Computed values

DFT-PBEsol run on niobium selenide (Nb3Se4) (P63/m), (0001) slab, 3.4 Å slab finished: WF = 4.45 eV
DFT-r2SCAN run on Sc2Ga2GeO8 (C2/m), neutral point defect Va_Sc, pure-element reservoirs, 26-atom supercell finished: E_f = 13.13 eV
rVV10 run on 2H β-GaSe finished: calculated maximum bandgap in the neighbourhood of the Fermi energy = 0.370 eV, calculated electronic gap between occupied and empty levels = 0.370 eV [expt.: band gap = 2.0 eV]
r2SCAN+D3(BJ) run on rubidium potassium palladium bromide (RbKPdBr4) (Pmmm), point defect Ba_Rb, site fraction 1/8 finished: substitutional energy = -2.17 eV
PET-MAD-S 1.6 (machine-learned potential) run on La3ScZn4 intermetallic (P4/mmm) finished: modulus of rigidity (Hill average) = 17.24 GPa, VRH-averaged elastic modulus E = 46.36 GPa, elastic stiffness coefficient c11 = 59.09 GPa, elastic stiffness coefficient c12 = 39.09 GPa, elastic stiffness coefficient c13 = 46.60 GPa, elastic stiffness coefficient c33 = 70.92 GPa
rMS-RPBEl run on Ga4Al4N7P (Cm), neutral point defect Va_N (site 7 of 7), pure-element reservoirs, 32-atom supercell (remark: doubtful: it includes the strain energy of another functional's geometry) finished: E_f = 4.68 eV
N12-SX run on RbO4Br(100) surface (Pnma), 14.1 Å slab finished: calculated Eg = 5.70 eV
DD-RSH-CAM run on YBiO2F2 (P-4m2), neutral point defect Va_Bi, calculated in a cell of 24 atoms finished: calculated maximum bandgap in the neighbourhood of the Fermi energy = 2.795 eV, total spin moment ms of the cell = 1 μB, highest spin moment of any atom = 0.104 μB